First-principles data

When trigonal AuPd$_4$In (P3m1) is calculated with r2SCAN+SOC, the atomic volume is 16.4 Å³/atom.
When AlB2-type TaB2 (P6/mmm) (+1.2% biaxial strain in the (10-10) plane) is calculated with DFT-r2SCAN, the atomic volume is 9.3 Å³/atom. When unstrained TaB2 (P6/mmm) is measured, the volume is 8.90 Å³/atom (diffraction).
We ran SevenNet-l3i5 (machine-learned potential) on tetragonal Mg$_4$Cu$_3$Ga (P4/mmm) and found that its atomic volume is 16.5 Å³/atom.
When WRu4Al3 (I4/mmm) is calculated with DFT-PBEsol, the atomic volume is 13.5 Å³/atom.
We ran DFT-r2SCAN on trigonal KHf$_2$N$_3$ (P$\bar{3}$m1) and found that its atomic volume is 13.8 Å³/atom.
When Li2GaAlSe2S2 (C2) is calculated with DFT-HSE06, the atomic volume is 21.2 Å³/atom.
When trigonal ZrSn$_2$S$_3$Se$_3$ (P3m1) (+1.5% uniaxial strain along [11-20]) is calculated with DFT (LDA), the atomic volume is 23.1 Å³/atom.
When TaW2Si6 (C222) is calculated with DFT-PBEsol, the atomic volume is 13.6 Å³/atom.
We ran DFT-r2SCAN on orthorhombic InGa$_6$P$_7$ (Imm2) (+2.4% biaxial strain in the (001) plane) and found that its atomic volume is 21.5 Å³/atom.
We ran DFT-HSE06 on tetragonal Ga$_5$P$_2$As$_3$ (I$\bar{4}$m2) and found that its atomic volume is 21.9 Å³/atom.
When monoclinic CsRbHOBr (Cm) is calculated with DFT-PBEsol, the atomic volume is 28.0 Å³/atom.
We ran MS2 on TaNb2Si3C6 (P3m1) and found that its atomic volume is 12.2 Å³/atom.
We ran PET-OMat-S (machine-learned potential) on trigonal Nb$_2$W$_2$MoC$_5$ (P3m1) and found that its atomic volume is 11.0 Å³/atom.
We ran DFT-HSE06 on tetragonal WRh$_4$ (I4/mmm) and found that its atomic volume is 14.0 Å³/atom.
We ran TM on cubic Zr$_6$CdGa (Pm$\bar{3}$) and found that its atomic volume is 21.1 Å³/atom.
When orthorhombic HfTi$_2$V$_6$Mn$_3$ (Immm) (-1.2% biaxial strain in the (001) plane) is calculated with DFT-PBEsol, the atomic volume is 13.1 Å³/atom.
When spinel GeSi$_2$N$_4$ (at 7.5 GPa) is calculated with DFT-r2SCAN, the atomic volume is 8.6 Å³/atom.
When Cd2GeSe4 (I-4) is calculated with DFT-PBEsol, the atomic volume is 26.0 Å³/atom.
When tetragonal Ga$_2$AsBi (I$\bar{4}$2d) is calculated with SOGGA, the atomic volume is 26.4 Å³/atom.
When trigonal K$_3$ClBr$_2$ (P$\bar{3}$m1) is calculated with vdW-DF3-opt2, the atomic volume is 33.1 Å³/atom.
When tetragonal Ta$_3$Mn$_2$Fe (P4/mmm) is calculated with DFT-HSE06 (remark: doubtful: the cell isn't fully relaxed), the atomic volume is 14.3 Å³/atom.
We ran DFT-r2SCAN on tetragonal TaAuPtNi (I$\bar{4}$m2) and found that its atomic volume is 14.9 Å³/atom.
We ran PET-OMat-S (machine-learned potential) on CuAu-ordered GaAlAs2 (P-4m2) (at 2 GPa) and found that its atomic volume is 23.0 Å³/atom.
We ran DFT-r2SCAN on monoclinic CaZn$_4$O$_5$ (C2/m) and found that its atomic volume is 10.5 Å³/atom.
When hexagonal ZrVP (P$\bar{6}$2m) is calculated with DFT-HSE06 (remark: doubtful), the atomic volume is 15.4 Å³/atom. In the lab, ZrVP (Pnma) shows a volume of 15.39 Å³/atom (diffraction).
We ran DFT-r2SCAN on epsilon-Bi$_2$O$_3$ (-1.5% biaxial strain in the (100) plane) and found that its atomic volume is 18.0 Å³/atom. Measurements on unstrained Bi2O3 (Pccn) find a volume of 17.62 Å³/atom (293 K, diffraction).
When orthorhombic VMo$_5$ (Cmmm) is calculated with PET-OMat-S (machine-learned potential), the atomic volume is 15.4 Å³/atom.
We ran MS-PBEl on cubic TiIrCoAl (F$\bar{4}$3m) (at 12 GPa) and found that its atomic volume is 12.8 Å³/atom.
When tetragonal CaLaRu$_2$Sn$_2$ (P4mm) (+4.5% biaxial strain in the (001) plane) is calculated with DFT (LDA), the atomic volume is 24.7 Å³/atom.
We ran MACE-MPA-0 (machine-learned potential) on orthorhombic Ba$_2$SrS$_3$ (Immm) and found that its atomic volume is 31.9 Å³/atom.
When cubic LaAgGaIn (F$\bar{4}$3m) is calculated with DFT-r2SCAN, the atomic volume is 23.2 Å³/atom.
We ran PET-OMat-S+D3(BJ) (machine-learned potential) on LiCuGa2Se2S2 (C2) (+2.4% biaxial strain in the (010) plane) and found that its atomic volume is 20.7 Å³/atom.